With HSE12, we obtain for GdAsO<sub>4</sub> (gadolinium arsenate) (I4<sub>1</sub>/a) (same cell size and shape as GdTaO<sub>4</sub>) a magnetic moment of 1.17 μB/atom.

With DD-r2SCANH, we obtain for Nb2 O8 Pb3 (R-3m) a calculated smallest direct gap of 4.936 eV.

With mBEEF, we obtain for Fe1 Os1 Se6 Sr1 (P-31m) (remark: not the ground state; doubtful: the cells may differ in a second way, such as a distortion that only some of them made, so their differences needn't come from the stated change) a magnetic moment of 0.29 μB/atom.

With DFT-HSE06, we obtain for Ag6 Al1 In1 Mg8 (I4/mmm) a volume of 19.1 Å³/atom.

Calculations on Cl3 Cs1 Hg1 (Pm-3m) (same cell size and shape as CsPbCl<sub>3</sub>) with DFT-r2SCAN yield a bulk modulus of 11 GPa.

With DFT-PBEsol, we obtain for Ni8 Zn1 (I4/mmm) a transverse speed of sound in a polycrystal of 3.226 km/s and an elastic Debye temperature of 488.8 K.

With r2SCAN+D3(BJ), we obtain for C<sub>16</sub>H<sub>8</sub>N<sub>2</sub> (P-1) (under an applied pressure of 3 GPa) a lattice constant a of 3.503 Å, a lattice constant b of 7.945 Å, a lattice constant c of 8.726 Å, a density of 1.665 g/cm³, a mean distance to the nearest neighbour of 1.167 Å and a shortest distance from H to its first shell of neighbours of 1.078 Å. Experimentally, C16H8N2 (P-1) has a = 3.798, b = 8.391, c = 9.099 Å (103 K, X-ray diffraction, on the paper's own axes).

Calculations on SrI<sub>2</sub> (strontium iodide) (P6<sub>3</sub>/mmc) with SevenNet-l3i5 (machine-learned potential) yield a volume of 39.3 Å³/atom. Measurements on SrI2 (Pbca) find a volume of 41.45 Å³/atom (diffraction).

With DFT-PBEsol, we obtain for MoNb6Au (Amm2) a volume of 17.1 Å³/atom.

Calculations on Al2 Co5 Ni1 (I4/mmm) with PET-OMat-S (machine-learned potential) (remark: without LO-TO splitting) yield a highest zone-center phonon of 359 cm-1.

With ωB97X, we obtain for C<sub>28</sub>H<sub>26</sub>N<sub>4</sub>S<sub>4</sub> (P-1) (under an applied pressure of 1.5 GPa) a calculated band gap of 4.53 eV.

Calculations on CuAgSc2S3Te (Cm) with vdW-DF yield a hole mass (harmonic mean over directions) of 0.838 m_e.

With SevenNet-l3i5 (machine-learned potential), we obtain for Cd4 S1 Se1 Te2 (P-4m2) (remark: without LO-TO splitting) a highest zone-center phonon of 220 cm-1.

With MACE-MPA-0 (machine-learned potential), we obtain for Cs1 Hg1 Se2 Zn1 (Cmme) a lowest optical phonon at the zone centre (negative if imaginary) of -79.25 cm⁻¹.

With PET-OMat-S (machine-learned potential), we obtain for Mo1 O6 Sr2 Ti1 (Fm-3m) an elastic constant C11 of 121.7 GPa, an elastic constant C12 of 182.3 GPa and an elastic constant C44 of 75.51 GPa.

Calculations on Mg3HgAu2 (P4/mmm) (on the lattice of Mg3IrAu2) with DFT-PBEsol yield a density of states within about 0.2 eV of the Fermi level of 0.253 states/eV per atom.

With DFT-PBEsol, we obtain for Al2 Ga1 Pt3 Zr3 (Amm2) a lattice constant a of 3.604 Å, a lattice constant b of 12.21 Å, a lattice constant c of 7.109 Å, a density of 10.43 g/cm³ and a mean distance to the nearest neighbour of 2.664 Å.

Calculations on Ag4 O8 Si1 Sn1 Zn2 (P1) (biaxial ε<sub>∥</sub> = -0.8%, (100) plane) with DFT-PBEsol yield a volume of 13.6 Å³/atom.

With DFT-HSE06, we obtain for Cd2 Se3 Sn2 Te1 (C2/m) a calculated band gap of 0.00 eV.

With optB88-vdW, we obtain for Ca3 Pt4 Y1 (I4/mmm) (under uniaxial strain of +1.5% in the [001] direction, other dimensions fixed) a calculated band gap of 0.00 eV.

Calculations on Pb1 Se5 Sn4 (I4/m) (under uniaxial strain of +2.4% in the [100] direction, other dimensions fixed) with SG4 yield an energy relative to the unstrained cell of 5.602 meV/atom and a uniaxial stress, positive in tension of 2.738 GPa.

With DFT-PBEsol, we obtain for UPt4Au (F-43m) a density of states within about 0.2 eV of the Fermi level of 1.780 states/eV per atom, a spin polarisation near the Fermi level of 75.69 % and a largest spin moment on one atom of 1.445 μB.

With DFT-HSE06, we obtain for Cs3Rb2AuSbAs (R3m) a formation energy of -0.47 eV/atom.

Calculations on Ti4Mo3 (Cm) (+2% biaxial strain in the (010) plane) with DFT-r2SCAN yield a lattice constant a of 10.24 Å, a lattice constant b of 3.125 Å, a lattice constant c of 7.333 Å, a density of 6.870 g/cm³, a mean distance to the nearest neighbour of 2.664 Å and a shortest distance from Mo to its first shell of neighbours of 2.591 Å.